First-principles data

| formula | space group | case | method | remark | result | observed |
|---|---|---|---|---|---|---|
| cubic AlLaO3 | - | - | r2SCAN+D3(BJ) | - | volume 11 Å³/atom | volume 11.08 Å³/atom (diffraction) |
| InAuAsBr | P3m1 | - | PBE+D3(BJ) | - | volume 30 Å³/atom | - |
| Sn4S3Se4Te | P3m1 | on the lattice of W4S3Se4Te | r2SCAN+D3(BJ) | - | average nearest-neighbour interatomic distance 2.662 Å; avg. NN distance at the Sn site (6 neighbors) 2.697 Å | - |
| AlGaAs2 | Cm | +1.6% biaxial strain in the (100) plane | GFN1-xTB (tight binding) | - | volume 23 Å³/atom | - |
| InGaS2 | P-6m2 | - | PET-OMat-S+D3(BJ) (machine-learned potential) | - | lowest zone-center optical phonon frequency (negative if imaginary) 21.56 1/cm | - |
| MoSeTe | C2/m | - | HSE06@PBE | - | theoretical energy band gap 0.9 eV | - |
| Sn2CuAuNi4 | R-3m | - | MACE-MPA-0 (machine-learned potential) | without LO-TO splitting | highest optical phonon frequency at Γ 188 1/cm | - |
| Zr2SnCaO6 | P4/mmm | at 4 GPa | GGA-PBE | - | theoretical energy band gap 2.7 eV | - |